Computed values

Crystal; Space group; Case; Theory; Remark; Result; expt.
helvite (Be3Mn4Si3O12S); -; -; vdW-DF2; -; "isotropic modulus of rigidity 44.8 GPa; effective isotropic Young modulus Y 118 GPa; Poisson's ratio of a randomly oriented polycrystal 0.317; elastic stiffness constant C11 155 GPa; elastic stiffness constant C12 84.3 GPa; elastic stiffness constant C13 84.3 GPa"; -
cubic IrAs3; #204; -; vdW-DF-cx; -; formation enthalpy -0.40 eV per atom; -
CsCl-type CsAu; #221; on the r2SCAN structure; DD-r2SCANH with spin-orbit coupling; -; computed band gap 1.84 eV; optical gap = 2.6 eV (optical absorption)
cubic HgCr2S4; #227; -; PBE+U; without LO-TO splitting; highest optical phonon frequency at Γ 353 cm⁻¹; -
HfRh3; Pm-3m; -; r2SCANh; -; formation enthalpy -0.87 eV per atom; -
Cr7C3; Pnma; -; PBE+D3; -; Cr spin moment 0.00 μB; -
orthorhombic PbVO3Cl; #62; -; rev-vdW-DF2; -; "a 10.110 Å; cell parameter along the b axis 5.282 Å; c-axis length 7.169 Å"; a = 10.058, b = 5.289, c = 7.187 Å (single crystal, 298 K, single-crystal X-ray diffraction, on the paper's own axes)
L21 Cu2NiSn; -; -; r2SCAN+D4; -; magnetization M 0.00 μB/atom; -
Ir3Ge7-type Mo3Sb7; -; -; r2SCANh; -; Mo spin moment 0.00 μB; -
ZnSc2S4 thiospinel; -; -; DFT-HSE06; -; volume per atom 20.7 A^3/atom; -
cubic perovskite KNiF3; -; -; PBE0; -; Ni spin moment 1.75 μB; ordered moment = 1.9 μB (perovskite, for Ni, neutron diffraction)
diaspore (AlO(OH)); -; -; BEEF-vdW; -; "a 9.548 Å; cell parameter along the b axis 2.880 Å; c-axis length 4.482 Å"; a = 9.425, b = 2.845, c = 4.401 Å (diffraction, on the paper's own axes)
monoclinic MnPS3; #12; -; PBE+D3; D3 may have made this false; "a 5.954 Å; cell parameter along the b axis 10.330 Å; c-axis length 6.623 Å; β 107.19 deg"; a = 6.08 Å (on the paper's own axes)
columbite-(Mn) (MnNb2O6); -; -; DFT (LDA); of the electrons alone, at long wavelengths; "refractive index (RI) 3.21; birefringence magnitude 0.208"; -
orthorhombic ErFeO3; -; -; B3LYP; "in its own antiferromagnetic order; 4f moments left out"; magnetization M 0.00 μB/atom; -
chalcopyrite ZnSnAs2; #122; on the r2SCAN+rVV10 structure; DFT-HSE06; -; computed smallest direct band-gap energy E_g,dir 0.76 eV; band gap = 0.73 eV
rhombohedral Cr2(SO4)3; #148; -; DFT-PBE; -; "a 8.245 Å; c-axis length 22.289 Å"; a = 8.124, c = 21.944 Å (diffraction)
cubic Bi4Ge3O12; #220; -; r2SCAN+D3; -; "isotropic modulus of rigidity 46.8 GPa; effective isotropic Young modulus Y 112 GPa; Poisson's ratio of a randomly oriented polycrystal 0.199; elastic stiffness constant C11 128 GPa; elastic stiffness constant C12 29.0 GPa; elastic stiffness constant C13 29.0 GPa"; C11 = 115.8 GPa (single crystal, 298 K), C12 = 27 GPa (single crystal, 298 K)
Ca2Mg5Si8O22(OH)2; C2/m; -; B3LYP; -; formation enthalpy -3.00 eV per atom; formation enthalpy = -12359 kJ/mol (tremolite, 298 K)
tetragonal Pb2MnO4; #114; -; PBE+U; -; magnetization M 0.43 μB/atom; -
monoclinic NbS2Cl2; #12; -; DFT-PBE; it relaxed far from the starting structure; formation enthalpy -1.07 eV per atom; -
cubic MnGa4; #229; -; DFT-HSE06; -; formation enthalpy 0.01 eV per atom; -
orthorhombic K4Nb6O17; #33; on the r2SCAN structure; G0W0@HSE06; -; computed band gap 5.11 eV; band gap = 3.3 eV (approximate value)
B2 YRh; Pm-3m; -; revPBE; -; magnetization M 0.00 μB/atom; -